Calculations on ordered InGa<sub>0.5</sub>Al<sub>0.5</sub>Se<sub>3</sub> in P-6m2, #187 with PBE yield a heat of formation of -0.46 eV/atom.
Calculations on Li<sub>3</sub>Ni<sub>3</sub>AgO<sub>8</sub> in R-3m, #166 with PBE yield a DOS within ~0.4 eV of E<sub>F</sub> of 0.496 states/eV per atom, a spin polarisation near the Fermi level of 49.21 % and a max. atomic spin moment m<sub>s</sub> of 0.606 μ_B.
With PET-OMat-S (machine-learned potential), we obtain for Pt2PdNiGe4 in Pm a lowest Γ-point phonon frequency excluding acoustic modes (imaginary reported as negative) of 60.66 cm-1.
With GFN1-xTB (tight binding), we obtain for ZrMoS<sub>4</sub> in P-6m2, #187 (under uniaxial strain of +1.5% in the [11-20] direction, other dimensions fixed) an energy difference ΔE with respect to the unstrained lattice of 1.693 meV atom⁻¹ and an axial stress under uniaxial loading (tensile positive) of 1.823 GPa.
With PBEsol, we obtain for Ag<sub>3</sub>Cu<sub>2</sub>CoSn<sub>2</sub> in R3m, #160 a heat of formation of 0.18 eV/atom.
With PET-OMat-S (machine-learned potential), we obtain for TaSnSi in P3<sub>2</sub>12, #153 a heat of formation of -0.02 eV/atom.
With r2SCAN, we obtain for TiSi<sub>2</sub>O<sub>6</sub> in C2, #5 (uniaxially strained by -1% along [010]) a mean atomic volume of 14.2 A^3/atom.
As measured, unstrained TiSe2 (P-3m1) has a volume of 21.60 Å³/atom (diffraction). With LDA, we obtain for 1T-TiSe2 in P-3m1 (-1.2% biaxial strain in the (0001) plane) a mean atomic volume of 19.8 A^3/atom.
Calculations on SnCuO2 in P4mm with revPBE+D3(BJ) yield a DOS within ~0.2 eV of E<sub>F</sub> of 0.323 states/eV per atom and an average v<sub>F</sub> of 4.070 10⁵ m/s.
Calculations on RuPdGe<sub>2</sub> in Pmn2<sub>1</sub>, #31 (+1.5% isotropic strain within the (100) plane) with mBJ yield a calculated energy gap of 0.00 eV.
Calculations on MgCdS2 in P4/mmm with PET-OMat-S (machine-learned potential) yield a mean atomic volume of 19.5 A^3/atom.
Measurements on PbI2 (P-3m1) find a band gap of 2.52 eV (bulk crystal). Calculations on PbI<sub>2</sub> in Cmce, #64 with GW (G0W0@PBE) yield a calculated direct gap E<sub>g</sub>,dir of 3.147 eV.
Calculations on antiperovskite ZnCNi<sub>3</sub> (+2% isotropic strain within the (001) plane) with PBE (remark: doubtful) yield an average in-plane stress (tensile positive) of 6.901 GPa.
With PBE, we obtain for ordered Cs<sub>0.5</sub>Na<sub>0.5</sub>Cl in Cmcm, #63 a mean atomic volume of 32.4 A^3/atom.
With r2SCAN, we obtain for ZrNb2N3 in Immm (+2% biaxial strain in the (001) plane) a cell parameter a of 3.215 angstrom, a length of lattice vector b of 4.529 angstrom, a unit-cell parameter c of 9.445 angstrom, a mass per unit volume of 7.706 g/cm³, an average nearest-neighbor distance of 2.219 angstrom and a shortest center-to-vertex distance in the Zr coordination polyhedron of 2.223 angstrom.
Calculations on ordered Mg<sub>0.5</sub>Zn<sub>0.5</sub>CuO<sub>2</sub> in P3m1, #156 with PBEsol yield a heat of formation of -1.24 eV/atom.